RuWAl (11-20) (P3m1), 5.7 Å film by DFT-r2SCAN -> density of states N(E) averaged over approximately EF ± 0.2 eV 0.740 states/eV per atom
LiNbO3-type zinc tin trioxide (R3c) by DFT-PBE -> unit-cell parameter a 5.339 Å, cell parameter along the c axis 14.20 Å, crystal density 6.596 g/cm^3, average nearest-neighbor distance ⟨dNN⟩ 2.029 Å, minimum interatomic distance 2.018 Å [measured: a = 5.262, c = 14.003 Å (powder)]
NiPtSi2 (010) (Pmc2_1), 11.7 Å film by DFT-PBEsol (remark: doubtful: it includes the strain energy of another functional's geometry) -> E_surf 2.44 J m⁻²
face-centered cubic titanium (110), 12.9 Å film by DFT-PBEsol -> E_surf 2.08 J m⁻² [measured: Ti (P63/mmc): mean surface energy = 1.7 J/m²]
TiPdSi2 (Pmc21) by DFT-PBE -> lowest optical phonon frequency at Γ (imaginary shown as negative) 85.80 cm⁻¹
Mg2Sr Laves phase (10-10), 11.1 Å film by WC (remark: doubtful: it includes the strain energy of another functional's geometry) -> E_surf 0.61 J m⁻²
Al3CuLa (100) (I4mm), 10.6 Å film by PET-MAD-S 1.6 (machine-learned potential) -> E_surf 1.32 J m⁻²
alpha-germanium(II) telluride (11-20) (R3m), 12.7 Å film by DFT-PBE -> average nearest-neighbor distance ⟨dNN⟩ 2.807 Å, extent of the slab's atomic coordinates along the surface normal 10.81 Å, minimum interatomic distance 2.784 Å
TaNbC (P2/m), P substituting for C (next to 4 Nb and 2 Ta), 1 in 8 by DFT-PBEsol -> density of states N(E) averaged over approximately EF ± 0.4 eV 0.414 states/eV per atom
boron nitride (Fmm2) by rSCAN -> calculated minimum direct band gap 5.106 eV [measured: BN (hexagonal (h-BN), P63/mmc): smallest direct gap = 6.45 eV (film, doped, 300 K, photocurrent excitation spectroscopy)]
columbium carbide (P6_3/mmc) by AM05 (remark: doubtful: it includes the strain energy of another functional's geometry) -> ΔHf -0.52 eV per atom [measured: NbC (cubic, Fm-3m): formation enthalpy = -138.1 kJ/mol (298 K)]
ordered CsCl0.2Br0.8 (100) (I4/m), 11.3 Å film by DFT-PBEsol -> average nearest-neighbor distance ⟨dNN⟩ 3.447 Å, extent of the slab's atomic coordinates along the surface normal 10.12 Å, minimum interatomic distance 3.372 Å
simple cubic germanium, bismuth at a substitutional site, 1 in 32 by DFT-PBEsol -> density of states N(E) averaged over approximately EF ± 0.4 eV 0.472 states/eV per atom
alpha-zirconium nitride bromide, 2D sheet, 1 layer by r²SCAN+D3(BJ) -> ionization potential 6.71 eV
NiTi2, (111) film, about 10 Å thick, with W for the outermost Ti by DFT-PBE -> vacuum work function 4.67 eV
ordered Sc0.75In0.25N (P4/mmm), zinc dopant on an indium site, 1 in 4 by DFT-PBE -> unit-cell parameter a 3.197 Å, cell parameter along the c axis 9.190 Å, mean dopant–neighbour distance over the 6 closest atoms 2.284 Å, lattice volume change on a per-atom basis -1.297 %